Computed values

[PET-OMat-S (machine-learned potential)] SiC (No. 156): volume = 10.5 Å³/atom [experiment: SiC (27-layer polytype, R3m): volume 10.34 Å³/atom (diffraction)]